First-principles data

* ZrTaAg (P4/nmm): r²SCAN reflection dip wavelength λ_dip 630 nm, reflectivity at the bottom of the spectral dip 53 %
* RuO₂ (Pbcn): HSE06 calculated band gap Eg 0.88 eV [experiment: RuO2 (P42/mnm): band gap 0 eV (a metal, no gap)]
* Ta₃W₂Mo (Cmmm): r²SCAN Bader partial charge averaged over Ta sites 0.65 e, Bader partial charge averaged over W sites -0.74 e, Bader partial charge averaged over Mo sites -0.48 e
* YCu3Ni4O12 (Im-3): r²SCAN+U abs. cross section per particle volume (small sphere in water, 400–700 nm) 20 μm²/μm³, abs. cross section per particle volume (small sphere in water, 700–1350 nm) 12 μm²/μm³
* CaPt₂ZnSi₂ (P3̄m1): r²SCAN hyperbolic bandwidth 1.35 eV, absorptive part ε2 of the interband dielectric function averaged from 800 to 2500 nm 14
* Ra₂MnPuO₆ (Fm3̄m): r²SCAN+U abs(m_spin) on Mn (SOC) 2.86 Bohr magnetons, abs(m_spin) on Pu (SOC) 3.26 Bohr magnetons
* CaGa₂Al₂ (I4/mmm): r²SCAN ΔHf -0.41 eV per atom
* Lu₂WO₆ (P2₁2₁2₁): r²SCAN W-site Vzz 15.7 ×10²¹ V/m², η of the EFG at W 0.55